Computed values

CoAg in P-6m2 by EAM (force field) => cell volume per atom 14.3 A^3/atom
WP in P6$_3$mc, #186 by PET-MAD-S 1.6 (machine-learned potential) => cell volume per atom 16.2 A^3/atom [experimental value: WP (Pnma): volume 14.39 Å³/atom (diffraction)]
Au1 Cl1 Te2 in Cmcm, under uniaxial strain of +0.5% in the [100] direction by DFT-PBE => cell volume per atom 28.4 A^3/atom [experimental value: unstrained Au1 Cl1 Te2 (Cmcm): volume 26.16 Å³/atom (diffraction)]
NbW$_3$C$_4$ in Imm2, #44, -1.5% biaxial strain in the (100) plane by MACE-MPA-0 (machine-learned potential) => cell volume per atom 10.4 A^3/atom
Co$_4$GeBi in P$\bar{6}$m2, #187 by SevenNet-0 (machine-learned potential) => cell volume per atom 13.7 A^3/atom
cubic perovskite BaSnO$_3$ by DFT-PBEsol => cell volume per atom 14.0 A^3/atom [experimental value: volume 13.87 Å³/atom (diffraction)]
ordered ThNBr$_{0.5}$Cl$_{0.5}$ in P2$_1$/m, #11, +3% biaxial strain in the (001) plane by DFT-r2SCAN => cell volume per atom 21.5 A^3/atom
KAsO$_2$ in Pbcm, #57, +2% biaxial strain in the (100) plane by MACE-MPA-0 (machine-learned potential) => cell volume per atom 20.1 A^3/atom [experimental value: unstrained KAsO2 (Pbcm): volume 18.03 Å³/atom (diffraction)]
Ba2ZrTiO6 in P4/mmm, -1% uniaxial strain along [001] by PET-OMat-S+D3(BJ) (machine-learned potential) => cell volume per atom 13.9 A^3/atom
In2AlNSb2 in I-4m2, -2% biaxial strain in the (001) plane by DFT-PBEsol => cell volume per atom 25.3 A^3/atom
BaZrTe3 in Pnma by DFT-r2SCAN => cell volume per atom 34.3 A^3/atom
Cu$_2$MgSnS$_4$ in P$\bar{3}$m1, #164 by DFT-PBE => cell volume per atom 23.3 A^3/atom
rock-salt AgF in Fm-3m by PBE+D3(BJ) => cell volume per atom 15.3 A^3/atom [experimental value: volume 14.89 Å³/atom (diffraction)]
chalcopyrite CdSnAs$_2$ by DFT-r2SCAN => cell volume per atom 28.4 A^3/atom
L10 VIr by DFT-PBEsol => cell volume per atom 13.5 A^3/atom [experimental value: volume 14.00 Å³/atom (diffraction)]
Co$_2$B in I4/mcm, #140 by PET-OMat-S (machine-learned potential) => cell volume per atom 8.7 A^3/atom [experimental value: volume 8.85 Å³/atom (diffraction)]
CoAu$_2$CuSn$_4$ in P2/m, #10, +1.5% uniaxial strain along [001] by SevenNet-l3i5 (machine-learned potential) => cell volume per atom 20.7 A^3/atom
CsCl-type IrAl by DFT-PBE => cell volume per atom 13.6 A^3/atom
RbOs$_2$O$_6$ in Fd$\bar{3}$m, #227 by PET-OMat-S (machine-learned potential) => cell volume per atom 15.0 A^3/atom [experimental value: volume 14.37 Å³/atom (300 K, diffraction)]
L12 Cu$_3$Pt by PET-OMAD-S (machine-learned potential) => cell volume per atom 12.3 A^3/atom
NiCdSn8 in C222 by PET-OMat-S (machine-learned potential) => cell volume per atom 26.0 A^3/atom
Cd$_4$Hg$_2$SeTe$_5$ in P3m1, #156, +1.2% biaxial strain in the (0001) plane by DFT-PBEsol => cell volume per atom 33.8 A^3/atom
Cs$_4$CaPb$_3$Br$_{12}$ in Im$\bar{3}$m, #229 by LAK => cell volume per atom 41.3 A^3/atom
TaMo2ReS8 in P2/m by rev-vdW-DF2 => cell volume per atom 17.8 A^3/atom
In3GaTe2Se2 in P3m1, +1% biaxial strain in the (0001) plane by PBE+D3(BJ) => cell volume per atom 31.3 A^3/atom
LiYVO$_4$ in P4/nmm, #129 by PBE+U => cell volume per atom 11.9 A^3/atom
SnGeSi2O8 in P3m1 by MACE-MPA-0+D3(BJ) (machine-learned potential) => cell volume per atom 20.5 A^3/atom
TiPtTe$_4$ in P2/m, #10 by DFT (LDA) => cell volume per atom 25.5 A^3/atom
ordered Lu$_2$CTe$_{0.5}$Se$_{0.5}$ in R3m, #160 by PET-OMAD-S (machine-learned potential) => cell volume per atom 24.0 A^3/atom
ordered AlSe$_{0.75}$S$_{0.25}$ in P3m1, #156, -3% biaxial strain in the (0001) plane by MACE-MPA-0+D3(BJ) (machine-learned potential) => cell volume per atom 22.8 A^3/atom
MoTiV2O8 in Cm by DFT-PBEsol => cell volume per atom 11.7 A^3/atom
cubic perovskite SrSnO$_3$ by DFT-PBE => cell volume per atom 14.2 A^3/atom [experimental value: SrSnO3 (Pnma): volume 13.13 Å³/atom (diffraction)]